MACE-MPA-0 (machine-learned potential) gives ZrMoN (#129) an average volume per atom of 13.6 A^3/atom. PBEsol+DMFT gives LaPdSiN (#129) a largest persistent d-electron local moment in the paramagnet of 0.023 Bohr magnetons, a maximum instantaneous local moment of a d shell of 0.750 Bohr magnetons and an effective mass enhancement of 1.008. HSE gives Ca3Cu2Ga (P4/mmm) an elastic stiffness coefficient c33 of 55.28 GPa, an elastic stiffness coefficient c44 of 24.26 GPa, a ν_VRH of 0.263, a longitudinal wave speed c_L in a polycrystal of 4.106 km s⁻¹, a transverse sound velocity v_t of the polycrystalline aggregate of 2.330 km s⁻¹ and a Debye temperature derived from elastic moduli of 267.0 K. GGA-PBEsol gives CsNaLiF3 (#107) a static ε_r of 16.4. GFN1-xTB (tight binding) gives Zr2S (#194) (-0.75% strain applied along the [0001] axis) a minimum optical phonon frequency ω_min at the Γ point (imaginary modes negative) of 41.39 cm⁻¹. r²SCAN gives MgZn4S5 (I-4m2) an orientationally averaged effective hole mass (harmonic average) of 0.493 m0. r²SCAN predicts that orthorhombic perovskite BaTiO3 (remark: without LO-TO splitting) has a highest optical phonon frequency at Γ of 545 cm⁻¹. Measurements on it find a highest zone-centre phonon of 532 cm⁻¹ (Raman scattering). GGA-PBEsol gives Ga2SbSe (P4/mmm) an average volume per atom of 21.7 A^3/atom. r²SCAN gives LiOsF6 (P312) a net magnetization of 0.38 Bohr magnetons per atom. r²SCAN gives TiTa2W3 (#38) a dimensionless electron–phonon coupling λ_el-ph of 0.561 and an average distance an electron travels between collisions at room temperature of 5.680 nm. MACE-MPA-0 (machine-learned potential) gives Pd2NiGe4 (R-3m) a minimum optical phonon frequency ω_min at the Γ point (imaginary modes negative) of 66.40 cm⁻¹. GGA-PBEsol predicts that AuIrS2 (#166) has an elastic stiffness coefficient c13 of 108.7 GPa, an elastic stiffness coefficient c33 of 341.7 GPa, an elastic stiffness coefficient c44 of 20.83 GPa, a ν_VRH of 0.368, a longitudinal wave speed c_L in a polycrystal of 4.328 km s⁻¹ and a transverse sound velocity v_t of the polycrystalline aggregate of 1.975 km s⁻¹. GGA-PBEsol predicts that NbAu3 (#123) has an electronic density of states near the Fermi level (within about 0.2 eV) of 0.554 states/eV per atom, a mean Fermi speed of 6.212 10⁵ m/s, a Hill shear modulus of 48.31 GPa, a Young's modulus (Voigt–Reuss–Hill average) of 133.3 GPa, an elastic stiffness coefficient c11 of 236.3 GPa and an elastic stiffness coefficient c12 of 145.2 GPa. DFT-LDA gives CsKLi2Te2 (#99) an average volume per atom of 30.4 A^3/atom. GGA-PBEsol predicts that Zr2AgAl (#65) has an average volume per atom of 18.8 A^3/atom. r²SCAN predicts that CdMg2SeTe2 (#21) has a minimum optical phonon frequency ω_min at the Γ point (imaginary modes negative) of 26.94 cm⁻¹.